Simulation summary

crystal  symmetry  system  lab value  theory  remark  result
HgGaBr  P3m1  -  -  HSE06 hybrid DFT  -  calculated smallest valence-to-conduction band gap at the same k-point 2.023 eV
Ga2AlP2As  Cm  uniaxially strained by +1.6% along [100]  -  HSE06 hybrid DFT  -  calculated smallest valence-to-conduction band gap at the same k-point 2.132 eV
AlB2N3  Imm2  pressurized to 20 GPa  -  HSE06 hybrid DFT  -  calculated smallest valence-to-conduction band gap at the same k-point 4.815 eV
ordered Cd0.25Hg0.75Te  R3m  -  -  revM06  -  calculated smallest valence-to-conduction band gap at the same k-point 1.363 eV
Lu2Si2O7  C2/m  -  optical gap = 7.15 eV (10 K, exciton peak in synchrotron VUV luminescence excitation)  mTASK  -  calculated smallest valence-to-conduction band gap at the same k-point 8.020 eV
ZnHfN2  I-42d  -  -  HSEsol  -  calculated smallest valence-to-conduction band gap at the same k-point 3.738 eV
Mg2Zn2S3Se  P3m1  -  -  mBJ  -  calculated smallest valence-to-conduction band gap at the same k-point 3.656 eV
ordered Mg0.2Cd0.8S0.2Se0.8  Imm2  -  -  HSE06 hybrid DFT  -  calculated smallest valence-to-conduction band gap at the same k-point 1.860 eV
Zn2CdTe3  Cmc21  -  -  HSE06 hybrid DFT  -  calculated smallest valence-to-conduction band gap at the same k-point 1.935 eV; hole effective mass mh* harmonically averaged over directions 0.281 m₀
S  C2221  +1.5% biaxial strain in the (001) plane  -  DD-RSH-CAM  doubtful: the k-points may have missed a band edge, or a crossing of bands  calculated smallest valence-to-conduction band gap at the same k-point 3.687 eV
CsBrF2  Pnnm  -  -  evGW0@r2SCAN  -  calculated smallest valence-to-conduction band gap at the same k-point 8.251 eV
MgTiRhIn  F-43m  on the lattice of MgTiRhAl  -  DD-r2SCANH  -  calculated smallest valence-to-conduction band gap at the same k-point 1.682 eV
ordered InP0.4As0.4Sb0.2  Imm2  -  -  HSE06 hybrid DFT  -  calculated smallest valence-to-conduction band gap at the same k-point 0.488 eV
Sr2CuInO3Se  P4/nmm  in the unit cell of Sr2CuInO3S  unstrained Sr2CuInO3Se (P4/nmm): band gap = 1.88 eV (powder, diffuse reflectance)  evGW0@r2SCAN  -  calculated smallest valence-to-conduction band gap at the same k-point 1.872 eV
ordered Cd0.4Zn0.6S0.4Se0.6  Imm2  uniaxially strained by -2.25% along [010]  -  HSE06 hybrid DFT  -  calculated smallest valence-to-conduction band gap at the same k-point 2.051 eV
ordered ZnYCuAs1.5P0.5  Cm  ε_biax = +1% in the (001) plane  -  HSE06 hybrid DFT  -  calculated smallest valence-to-conduction band gap at the same k-point 0.607 eV; E(ε) − E(0) 1.691 meV per atom; ⟨σ∥⟩ (tension positive) 1.387 GPa